[PET-MAD-S 1.6 (machine-learned potential)] coesite (SiO2) (space group C2/c), +0.8% biaxial strain in the (010) plane: cell volume per atom = 12 Å³ per atom; vs expt.: unstrained SiO2 (C2/c): volume 11.38 Å³/atom (diffraction)
[DFT (PBEsol)] ZrFe2Sb (space group P63/mmc) (remark: not the ground state): N(E) within ~0.2 eV of EF = 0.876 states/eV per atom, spin polarization near the Fermi level = -22.63 %, VRH shear modulus G = 74.98 GPa, Young's modulus (Voigt–Reuss–Hill average) = 193.8 GPa, elastic stiffness coefficient c11 = 269.1 GPa, elastic stiffness coefficient c12 = 111.2 GPa
[DFT (r2SCAN)] ScZrTaO6 (space group No. 102): unit-cell parameter a = 4.806 angstrom, c lattice constant = 9.537 angstrom, D_calc = 6.228 g/cc, mean nearest-neighbor separation = 2.018 angstrom, minimum distance from Sc to its nearest neighbors = 2.106 angstrom, d_max from Sc to its first coordination shell = 2.131 angstrom
[DFT (PBEsol)] Sc2ZrNiCu2Ga3 (space group No. 46): cell volume per atom = 16 Å³ per atom
[DFT (r2SCAN)] Pb5CdSn2Se8 (space group No. 8): theoretical min. direct gap = 0.736 eV
[DFT (r2SCAN)] BaYCu2Ga2 (space group No. 164), -1.2% uniaxial strain along [1-100]: N(E) within ~0.2 eV of EF = 0.645 states/eV per atom, energy difference ΔE with respect to the unstrained lattice = 0.910 meV/atom, uniaxial stress (tension positive) = -0.991 GPa
[HSE06+BSE] Li2CaPbCl6 (space group No. 146): lowest direct exciton binding energy = 0.847 eV, lowest bright exciton energy = 4.474 eV, real part of the complex refractive index at 589 nm with excitonic effects = 2.045
[DFT (PBEsol)] PbCd3Se2S2 (space group No. 1), Cm order with 64% unlike pairs: unit-cell parameter a = 4.277 angstrom, lattice parameter b = 7.044 angstrom, c lattice constant = 7.857 angstrom, D_calc = 5.888 g/cc, mean nearest-neighbor separation = 2.573 angstrom
[DD-RSH-CAM] C20H12N4S4 (space group No. 15): theoretical min. direct gap = 2.533 eV
[DFT (r2SCAN)] KHg4Bi3 (space group No. 123), -1.5% biaxial strain in the (001) plane: energy difference ΔE with respect to the unstrained lattice = 2.074 meV/atom, average in-plane normal stress (+ tensile, − compressive) = -0.642 GPa
[optB88-vdW] MoIrNi (space group No. 11) (remark: doubtful: it includes the strain energy of another functional's geometry): E_form = -0.2 eV/atom
[DFT (PBEsol)] Ba2Mg4CoPt (space group No. 38), Amm2 order with 67% unlike pairs: N(E) within ~0.4 eV of EF = 0.784 states/eV per atom, spin polarization near the Fermi level = -11.53 %, maximum site-projected spin moment = 0.302 μB